DFT results

We ran r2SCAN on the point defect Br_{Cl} (3-fold site) in K₄W₂OCl₁₀ (space group Fmmm, #69) (1 in 20) and found that its cell length a is 10.02 Å, its lattice parameter b is 9.993 Å, its lattice parameter c is 17.82 Å, its avg. dopant–NN distance is 2.553 Å and its volume change per atom is 0.933 %.
When La₂Cu₄P₃ (space group I4̄m2, #119) is calculated with r2SCAN, the cell length a is 4.044 Å, the lattice parameter c is 19.64 Å, the ρ_calc is 6.462 g/cm3, the average nearest-neighbor distance is 2.509 Å and the P–neighbour distance averaged over the 4 closest atoms is 2.416 Å.
We ran r2SCAN on As substituting for Si in YSi2 (space group P6/mmm) (1 in 24) and found that its cell length a is 4.091 Å, its lattice parameter c is 3.982 Å, its mean distance between the dopant and its 3 nearest neighbours is 2.508 Å and its volume change per atom is 0.888 %.
When the point defect As_{Si} (6-fold site) in Pt₂Si₃ (space group P6₃/mmc, #194) (1 in 24) is calculated with r2SCAN, the cell length a is 3.921 Å, the lattice parameter c is 12.02 Å, the mean distance between the dopant and its 6 nearest neighbours is 2.688 Å and the volume change per atom is 0.702 %.
We ran PBEsol on the point defect Hg_{Zn} in Ni₂AuZn (space group P4/mmm, #123) (1 in 8) and found that its cell length a is 3.799 Å, its lattice parameter c is 3.564 Å, its mean distance between the dopant and its 12 nearest neighbours is 2.703 Å and its volume change per atom is 1.698 %.
We ran r2SCAN on the point defect Ga_{Cu} (site 1 of 2) in MnAu₃Cu₄ (space group Pmma, #51) (1 in 16) and found that its cell length a is 8.886 Å, its lattice parameter b is 5.597 Å, its lattice parameter c is 4.623 Å, its mean distance between the dopant and its 12 nearest neighbours is 2.749 Å and its volume change per atom is 0.778 %.
When In₂ZrSe₃ (space group P2₁/m, #11) is calculated with r2SCAN+rVV10, the cell length a is 8.197 Å, the lattice parameter b is 3.856 Å, the lattice parameter c is 10.38 Å, the ρ_calc is 5.703 g/cm3, the average nearest-neighbor distance is 2.769 Å and the angle between the a and c axes of the conventional cell is 98.12 °.
We ran PBEsol on F substituting for O (site 1 of 7) in PbFe2P4O14 (space group P-1) (1 in 28) (remark: not the ground state) and found that its cell length a is 4.836 Å, its lattice parameter b is 7.194 Å, its lattice parameter c is 7.978 Å, its avg. dopant–NN distance is 1.566 Å and its volume change per atom is 1.968 %.
When Se substituting for Br in Sn3Br2I4 (space group P-3m1) (12.5% Se) is calculated with r2SCAN+rVV10, the cell length a is 4.387 Å, the lattice parameter c is 20.48 Å, the mean distance between the dopant and its 3 nearest neighbours is 2.801 Å and the volume change per atom is -1.334 %.
When the point defect Ag_{Al} in 2H delafossite copper aluminum oxide (1 in 8) is calculated with r2SCAN, the cell length a is 2.901 Å, the lattice parameter c is 11.33 Å, the mean distance between the dopant and its 6 nearest neighbours is 2.113 Å and the volume change per atom is 4.257 %.
When the point defect As_{S} (site 2 of 3) in NbW₂S₃Te₃ (space group Cm, #8) (1 in 9) is calculated with r2SCAN+rVV10, the cell length a is 13.64 Å, the lattice parameter b is 3.429 Å, the lattice parameter c is 10.47 Å, the mean distance between the dopant and its 3 nearest neighbours is 2.597 Å and the volume change per atom is -0.204 %.
When lead metastannate (PbSnO₃) (space group R3̄c, #167) is calculated with r2SCAN, the cell length a is 5.776 Å and the lattice parameter c is 14.01 Å.
We ran HSE06 on the point defect In_{Zn} in copper zinc silicon sulfide (Cu₂ZnSiS₄) (space group Pmn2₁, #31) (1 in 4) and found that its cell length a is 7.543 Å, its lattice parameter b is 6.457 Å, its lattice parameter c is 6.179 Å, its mean distance between the dopant and its 4 nearest neighbours is 2.645 Å and its volume change per atom is 2.652 %.
When TiMnPtAl (space group F4̄3m, #216) is calculated with r2SCAN, the cell length a is 6.014 Å, the ρ_calc is 9.918 g/cm3, the average nearest-neighbor distance is 2.604 Å and the shortest interatomic distance d_min is 2.604 Å.
When Ag₂H₂OFI (space group P2₁, #4) is calculated with r2SCAN, the cell length a is 4.744 Å, the lattice parameter b is 7.826 Å and the lattice parameter c is 6.182 Å.
When the point defect Al_{Zn} in Cu₃Zn (space group P6₃/mmc, #194) (1 in 6) is calculated with r2SCAN, the cell length a is 5.131 Å, the lattice parameter c is 4.197 Å, the mean distance between the dopant and its 12 nearest neighbours is 2.569 Å and the volume change per atom is 0.228 %.
When the point defect S_{Sb} (site 1 of 2) in In₇P₂As₂Sb₃ (space group I4̄m2, #119) (1 in 6) is calculated with r2SCAN, the cell length a is 4.392 Å, the lattice parameter c is 43.67 Å, the mean distance between the dopant and its 4 nearest neighbours is 2.671 Å and the volume change per atom is -1.119 %.
We ran r2SCAN on In₄Ga₂AsSb₅ (space group P3m1, #156) and found that its cell length a is 4.472 Å and its lattice parameter c is 22.17 Å.
When CuPd6AuSn4 (space group P-3m1) is calculated with r2SCAN, the cell length a is 4.547 Å, the lattice parameter c is 11.31 Å, the ρ_calc is 11.27 g/cm3, the average nearest-neighbor distance is 2.686 Å and the shortest interatomic distance d_min is 2.647 Å.
We ran HSE06 on Ba₂SbH (space group P4/nmm, #129) and found that its cell length a is 5.138 Å, its lattice parameter c is 9.701 Å, its ρ_calc is 5.154 g/cm3, its average nearest-neighbor distance is 2.859 Å and its Sb–neighbour distance averaged over the 14 closest atoms is 3.780 Å.
We ran r2SCAN on the point defect P_{N} (site 2 of 4) in Ti₂W₅C₃N₄ (space group P3m1, #156) (25% P) and found that its cell length a is 2.931 Å, its lattice parameter c is 20.38 Å, its mean distance between the dopant and its 6 nearest neighbours is 2.455 Å and its volume change per atom is 5.965 %.
When NaBaBO₃ (space group C2/m, #12) is calculated with HSE06, the cell length a is 9.558 Å, the lattice parameter b is 5.556 Å and the lattice parameter c is 6.209 Å. Measurements on NaBaBO3 (C2/m) find a = 9.561, b = 5.561, c = 6.173 Å (diffraction, on the paper's own axes).
We ran r2SCAN on 4H hexagonal silver (remark: doubtful: the k-mesh, or the interpolation on it, may be too coarse) and found that its cell length a is 2.889 Å and its lattice parameter c is 9.564 Å. Experimentally, Ag (P63/mmc) has a = 2.886, c = 10 Å (diffraction).
We ran r2SCAN on S substituting for O (site 2 of 2) in CrO2 (space group Pnma) (12.5% S) and found that its cell length a is 9.459 Å, its lattice parameter b is 2.898 Å, its lattice parameter c is 4.805 Å, its mean distance between the dopant and its 3 nearest neighbours is 2.418 Å and its volume change per atom is 5.452 %.
We ran r2SCAN on the point defect Sb_{Te} in a sheet of WSTe (1 in 12) and found that its cell length a is 3.359 Å, its lattice parameter b is 5.802 Å, its thickness excluding van der Waals radii is 3.844 Å, its mean distance between the dopant and its 3 nearest neighbours is 2.784 Å and its relative change in area per atom is -0.223 %.
When VCoPtPd (space group I4̄m2, #119) is calculated with PBEsol (remark: doubtful), the cell length a is 3.740 Å, the lattice parameter c is 7.496 Å, the ρ_calc is 13.03 g/cm3, the average nearest-neighbor distance is 2.644 Å and the shortest interatomic distance d_min is 2.644 Å.
We ran r2SCAN on Cr3Si-type trimolybdenum silicide and found that its cell length a is 4.890 Å. In the lab, it shows a = 4.89 Å.
When the point defect As_{P} in Y₆SbP₂Se₃ (space group P1̄, #2) (1 in 6) is calculated with r2SCAN, the cell length a is 4.102 Å, the lattice parameter b is 8.286 Å, the lattice parameter c is 9.219 Å, the mean distance between the dopant and its 6 nearest neighbours is 2.863 Å and the volume change per atom is 0.427 %.
We ran r2SCAN on the point defect As_{In} in tetragonal silver indium selenide (1 in 8) and found that its cell length a is 6.156 Å, its lattice parameter c is 11.86 Å, its mean distance between the dopant and its 4 nearest neighbours is 2.607 Å and its volume change per atom is 0.008 %.
We ran r2SCAN on the point defect Re_{Mg} in CaTi2O4-type magnesium aluminate (1 in 6) and found that its cell length a is 2.792 Å, its lattice parameter b is 9.242 Å, its lattice parameter c is 9.425 Å and its volume change per atom is 1.938 %.
When the point defect Tl_{Al} (site 2 of 2) in Sc₁₂InAl₃ (space group P4/mmm, #123) (1 in 6) is calculated with r2SCAN, the cell length a is 4.464 Å, the lattice parameter c is 17.85 Å, the mean distance between the dopant and its 12 nearest neighbours is 3.185 Å and the volume change per atom is 0.807 %.
We ran r2SCAN on Pb substituting for Sb (next to 1 Au, 2 Pd and 1 Sb) in Pd3AuSb8 (space group R-3) (1 in 16) and found that its cell length a is 9.303 Å, its lattice parameter c is 11.46 Å, its mean distance between the dopant and its 4 nearest neighbours is 2.831 Å and its volume change per atom is 0.713 %.